Task: estimate the DFT-LDA result for TaPbSe2 in P-6m2, hexagonal (-3% uniaxial strain parallel to [11-20]).
Answer: volume 23 Å³/atom
Experimentally, unstrained TaPbSe2 (P-6m2) has a volume of 23.96 Å³/atom (diffraction).

Q: What does DFT-LDA give for In2GaAlO6 in P-6m2, hexagonal (+0.8% uniaxial strain parallel to [0001])?
A: The mean electron mass is 0.22 m_e.